{"formula": "BaSr4O5", "sg": "No. 12", "case": "selenium-on-oxygen substitution (Se(O)) (next to 2 Ba and 4 Sr), 4% Se substitution", "xc": "HSE06", "theoretical maximum gap around the Fermi energy [eV]": 4.045, "theoretical occupied-unoccupied gap [eV]": 4.045}
{"formula": "Cd6S5Se", "sg": "No. 5", "case": "neutral vacancy on the cadmium sublattice (V(Cd)) (site 2 of 3), 36-atom supercell, elemental reference states", "xc": "HSE06", "remark": "doubtful: it includes the strain energy of another functional's geometry", "formation energy E_f [eV]": 5.3}
{"formula": "Ti5Sn3", "sg": "P63/mcm", "case": "Lu substituting for Sn, 1 in 12", "xc": "r²SCAN", "density of states N(E) averaged over approximately EF ± 0.4 eV [states/eV per atom]": 0.896}
{"formula": "In3Al2PAs4", "sg": "Imm2", "case": "(100) surface, 8.3 Å film", "xc": "r²SCAN", "electron affinity χ [eV]": 3.9}
{"formula": "NbIr7", "sg": "No. 225", "xc": "PBEsol", "density of states N(E) averaged over approximately EF ± 0.4 eV [states/eV per atom]": 0.747}
{"formula": "manganese(II) bromide", "sg": "No. 186", "case": "2D sheet, 2-layer", "xc": "rev-vdW-DF2", "nearest-neighbor distance averaged over all atoms [Å]": 2.683, "geometric thickness (center to center of the outermost atoms) [Å]": 9.306, "mean interlayer spacing ⟨d⟩ [Å]": 6.268}
{"formula": "CdS", "sg": "Cm", "expt.": "CdS (P63mc): band gap 2.58 eV (at 1.3 K)", "xc": "SCAN+rVV10", "theoretical E_gap [eV]": 1.4}
{"formula": "Sc2Ru12P7", "sg": "No. 174", "case": "neutral vacancy on the phosphorus sublattice (V(P)) (5-fold site), 42 atoms per supercell", "xc": "HSEsol", "density of states N(E) averaged over approximately EF ± 0.4 eV [states/eV per atom]": 0.396}
{"formula": "Sc3Rh7P4", "sg": "No. 12", "case": "neutral vacancy on the phosphorus sublattice (V(P)) (5-fold site), 28 atoms per supercell", "xc": "r²SCAN", "density of states N(E) averaged over approximately EF ± 0.4 eV [states/eV per atom]": 0.464}
{"formula": "AlBiO4", "sg": "Cmmm", "xc": "mBJ", "theoretical maximum gap around the Fermi energy [eV]": 3.005, "theoretical occupied-unoccupied gap [eV]": 1.076}
{"formula": "HgZn4S4Se(100) slab", "sg": "No. 44", "case": "7.8 Å thick", "xc": "HSE06", "IP [eV]": 6.3}
{"formula": "PtPd8Sn2", "sg": "No. 71", "xc": "r²SCAN", "density of states N(E) averaged over approximately EF ± 0.4 eV [states/eV per atom]": 0.543}
{"formula": "NbNiAs(001) slab", "sg": "No. 62", "case": "14.4 Å thick", "xc": "PBEsol", "workfunction [eV]": 4.0}
{"formula": "W2Ru5Co", "sg": "No. 38", "case": "tantalum-on-tungsten substitution (Ta(W)) (site 1 of 2), 1-in-8 replacement", "xc": "SCAN+rVV10", "remark": "doubtful: it includes the strain energy of another functional's geometry", "substitution energy E_sub [eV]": -0.5}
{"formula": "VAu8(001) slab", "sg": "No. 139", "case": "6.0 Å thick", "xc": "PBEsol", "remark": "not the ground state", "workfunction [eV]": 5.1}
{"formula": "Hf2Pt2S3Se5", "sg": "No. 156", "case": "neutral vacancy on the platinum sublattice (V(Pt)) (next to 6 Se), 48-atom supercell, elemental reference states", "xc": "LDA", "remark": "doubtful: it includes the strain energy of another functional's geometry", "formation energy E_f [eV]": 3.2}
{"formula": "Hf6Zr2CN7", "sg": "No. 47", "case": "phosphorus-on-nitrogen substitution (P(N)) (site 5 of 5), 1-in-14 replacement", "xc": "r²SCAN", "density of states N(E) averaged over approximately EF ± 0.4 eV [states/eV per atom]": 0.277}
{"formula": "LaYAg2", "sg": "No. 123", "xc": "PET-OMat-S (machine-learned potential)", "remark": "without LO-TO splitting", "highest Γ-point phonon frequency [cm^-1]": 129}
{"formula": "Sr2AlGeBi", "sg": "No. 11", "xc": "WC", "cell volume per atom [Å^3/atom]": 31}
{"formula": "In3Te4", "sg": "R-3m", "case": "Au substituting for In (site 2 of 2), 1 in 12", "xc": "PET-OMAD-S (machine-learned potential)", "remark": "doubtful: it includes the strain energy of another functional's geometry", "substitution energy E_sub [eV]": 1.0}
{"formula": "Ti15In6BiAs2", "sg": "No. 69", "xc": "r²SCAN", "mean nearest-neighbour (NN) distance of arsenic for a coordination number of 12 [Å]": 2.842}
{"formula": "rhombohedral samarium oxyfluoride", "xc": "PBEsol", "magnetic moment [μB per atom]": 1.7}
{"formula": "Fe5Rh", "case": "(100)-oriented film, ca. 13 Å thick, outermost iron exchanged for osmium", "xc": "PBEsol", "workfunction [eV]": 5.3}
{"formula": "Y5ScAsS5", "sg": "P1", "xc": "PET-MAD-S 1.6 (machine-learned potential)", "speed of sound (shear waves, polycrystal) [km s⁻¹]": 3.087, "ΘD (elastic) [K]": 370.4}
{"formula": "Ti2In3(110) slab", "sg": "No. 83", "case": "9.5 Å thick", "xc": "LDA", "remark": "doubtful: it includes the strain energy of another functional's geometry", "specific surface energy [J/m^2]": 1.5}
{"formula": "Ta3V(110) slab", "sg": "No. 225", "case": "6.8 Å thick", "xc": "PBEsol", "density of states N(E) averaged over approximately EF ± 0.2 eV [states/eV per atom]": 1.408}
{"formula": "Hf2Ge3SiN8", "sg": "No. 8", "case": "antimony-on-germanium substitution (Sb(Ge)) (3-fold site), 1-in-6 replacement", "xc": "HSE06", "theoretical maximum gap around the Fermi energy [eV]": 0.918, "theoretical occupied-unoccupied gap [eV]": 0.000}
{"formula": "Hf9Zr13Ta2N24", "sg": "No. 157", "case": "pair arrangement: intermediate", "xc": "r²SCAN", "a [Å]": 5.458, "unit-cell parameter c [Å]": 21.85, "d_min(Ta–Ta) [Å]": 5.451}
{"formula": "MgNiSi", "sg": "No. 62", "xc": "MACE-MPA-0 (machine-learned potential)", "lowest Γ-point phonon frequency excluding acoustic modes (imaginary reported as negative) [cm^-1]": 104.0}
{"formula": "GaAlAsSb", "sg": "No. 25", "xc": "PBEsol", "density of states N(E) averaged over approximately EF ± 0.4 eV [states/eV per atom]": 0.423}
{"formula": "Ba4AuAg2(110) slab", "sg": "No. 12", "case": "13.8 Å thick", "xc": "PBEsol", "specific surface energy [J/m^2]": 0.5}
{"formula": "Zr5Ru6Al", "sg": "No. 71", "case": "neutral vacancy on the zirconium sublattice (V(Zr)) (site 1 of 3), 24-atom supercell, elemental reference states", "xc": "HSE06", "remark": "doubtful: it includes the strain energy of another functional's geometry", "formation energy E_f [eV]": 5.9}